First-principles data

formula & space group & case & method & remark & result & expt. \\
\hline
YPbPS & P4/mmm & +2.4% biaxial strain in the (001) plane & rVV10 & - & computed band-gap energy 0.0 eV & - \\
NaMgAs (sodium magnesium arsenide) & P4/nmm, #129 & (001) biaxial strain, ε$_∥$ = -2.25%, ε$_⊥$ = 0 & PBE0 & - & computed E$_g$^dir 2.608 eV & - \\
HfWN$_2$ (hafnium tungsten nitride) & P$\bar{6}$m2, #187 & - & SevenNet-0 (machine-learned potential) & without LO-TO splitting & ω$_{max}$(Γ) 711 cm^-1 & - \\
Sr$_2$HfSnO$_6$ (strontium hafnium tin oxide) & I4/m, #87 & +2% [110] uniaxial strain & DFT (LDA) & - & lowest ω$_{opt}$(Γ) (< 0 if imaginary) -94.96 cm^-1 & - \\
W$_3$GeSi$_5$ & Fmm2, #42 & +4.5% isotropic strain within the (001) plane & DFT-PBEsol & - & lattice parameter a 4.760 Å; unit cell dimension b 14.28 Å; c 7.765 Å; density 9.620 g/cc; mean distance to the closest neighbouring atom 2.568 Å; minimum distance from Ge to its nearest neighbors 2.565 Å & - \\
intermetallic NiFe & P4mm, #99 & initial space group Cmm2 & PET-OMat-S (machine-learned potential) & - & heat of formation 0.0 eV atom⁻¹ & - \\
L12 ScIr$_3$ & Pm$\bar{3}$m, #221 & - & DFT-PBEsol & - & V/N 15 Å³ per atom & - \\
intermetallic RuCo$_5$Cu & P$\bar{6}$m2, #187 & - & SevenNet-l3i5 (machine-learned potential) & - & heat of formation 0.1 eV atom⁻¹ & - \\
GaS (gallium(II) sulfide) & - & isolated sheet & PBE+D3 & without LO-TO splitting & ω$_{max}$(Γ) 363 cm^-1 & - \\
MgGeO3 & R3m & - & DFT (LDA) & - & heat of formation -2.0 eV atom⁻¹ & MgGeO3 (phase not stated): formation enthalpy = -1208.3 kJ/mol (298 K) \\
NiCo$_2$Si$_6$ (nickel cobalt silicide) & P$\bar{3}$m1, #164 & - & DFT-r2SCAN & - & heat of formation -0.4 eV atom⁻¹ & - \\
Li$_2$HOI & Pnma, #62 & [100], [010] shear strain component = +5.4% & DFT-PBE & without LO-TO splitting & ω$_{max}$(Γ) 3565 cm^-1 & - \\
SrZn$_4$S$_5$ (strontium zinc sulfide) & R$\bar{3}$m, #166 & - & DFT-PBEsol & doubtful & hole effective mass m$_h$* harmonically averaged over directions 0.526 mₑ & - \\
BiSbSe$_3$ & - & isolated sheet, ε$_{biax}$ = +1.2% in plane & PBE0@PBE & - & computed band-gap energy 1.5 eV & - \\
TaRuIrCo & Pmmm & -1.6% uniaxial strain along [100] & DFT-PBEsol & - & density of states N(E) averaged over approximately E$_F$ ± 0.2 eV 0.903 states/eV per atom; Fermi velocity averaged over the Fermi surface 3.764 10⁵ m/s; strain energy per atom 2.837 meV per atom; uniaxial tensile stress (negative in compression) -3.960 GPa & - \\
alpha-cristobalite-like carbon dioxide & - & - & DFT-PBEsol & - & V/N 8 Å³ per atom & CO2 (Pa-3): volume = 14.82 Å³/atom (150 K, diffraction) \\
Pt$_2$GeSi & Cm, #8 & - & DFT-r2SCAN & - & computed band-gap energy 0.0 eV & - \\
Pb$_2$SSe & R$\bar{3}$m, #166 & - & rSCAN & doubtful: it includes the strain energy of another functional's geometry & heat of formation -0.7 eV atom⁻¹ & - \\
intermetallic Pd$_2$Mg$_3$ & P$\bar{3}$m1, #164 & - & PET-MAD-S 1.6 (machine-learned potential) & without LO-TO splitting & ω$_{max}$(Γ) 283 cm^-1 & - \\
GaAlP$_2$ (gallium aluminum phosphide) & Pmm2, #25 & - & GFN1-xTB (tight binding) & - & E − E(Pm order, 44% unlike pairs) -8.284 meV per atom & - \\
Sb$_3$Al$_3$P$_5$As & Pmm2, #25 & - & WC & - & computed band-gap energy 0.0 eV & - \\
ScCl$_3$ (scandium chloride) & R$\bar{3}$, #148 & +1.5% isotropic strain within the (0001) plane & PET-OMat-S+D3(BJ) (machine-learned potential) & - & V/N 26 Å³ per atom & unstrained ScCl3 (R-3): volume = 26.11 Å³/atom (293 K, diffraction) \\
MAX-phase Mo$_2$GaC & - & -2.4% isotropic strain within the (0001) plane & DFT-r2SCAN & - & V/N 13 Å³ per atom & - \\
Sc$_2$InN$_3$ (scandium indium nitride) & Immm, #71 & under 4 GPa & HSEsol & - & computed band-gap energy 2.2 eV & - \\